Computed values

[PET-OMAD-S (machine-learned potential)] tetragonal BaGa₃Mg in #107: K0 = 41 GPa
[DFT-PBEsol] orthorhombic ScGaAl₃N₅ in #44: K0 = 185 GPa
[DFT-PBEsol] cubic YScIrZn in #216: K0 = 114 GPa
[hybrid DFT (HSE06)] YZr3 in P-6m2: K0 = 77 GPa
[PET-OMat-S (machine-learned potential)] tetragonal Na₂HgSiS₄ in #121: K0 = 37 GPa
[DFT (r2SCAN)] orthorhombic CuAg in #59: K0 = 125 GPa
[rVV10] TiTaSnSe6 in P3m1: K0 = 38 GPa
[DFT-PBEsol] orthorhombic W₂IrRu in #65: K0 = 347 GPa
[PET-OMat-S (machine-learned potential)] cubic HfAgZn₂ in #225: K0 = 105 GPa
[DFT-PBEsol] hexagonal Hf₄SiC₂As in #187: K0 = 176 GPa
[DFT-PBEsol] orthorhombic ZnNiO₂ in #47: K0 = 204 GPa
[hybrid DFT (HSE06)] orthorhombic TaTi₃Mo₄ in #47: K0 = 198 GPa
[hybrid DFT (HSE06)] rhombohedral CoPdGe₄ in #166: K0 = 121 GPa
[hybrid DFT (HSE06)] TaMoSi in P-62m: K0 = 252 GPa
[DFT-PBEsol] tetragonal LaPt₅P in #123: K0 = 192 GPa
[hybrid DFT (HSE06)] RbCaIrH6 in F-43m: K0 = 37 GPa
[DFT-PBEsol] tetragonal Ti₄Cu in #139: K0 = 123 GPa
[DFT-PBEsol] AlN: K0 = 202 GPa; vs experiment: bulk modulus 211 GPa
[PET-OMat-S (machine-learned potential)] tetragonal RbLiCdS₂ in #119: K0 = 25 GPa
[SevenNet-0 (machine-learned potential)] Eu3Bi2 in P-3m1: K0 = 29 GPa
[SevenNet-l3i5 (machine-learned potential)] tetragonal Fe₂Pd₃Au in #123: K0 = 188 GPa
[PET-MAD-S 1.6 (machine-learned potential)] orthorhombic B₃NP₂ in #44: K0 = 202 GPa
[PET-OMAD-S (machine-learned potential)] Ga3BAs2Sb2 in Pmm2: K0 = 65 GPa
[PET-MAD-S 1.6+D3(BJ) (machine-learned potential)] orthorhombic RbCa₂Cl₅ in #71: K0 = 30 GPa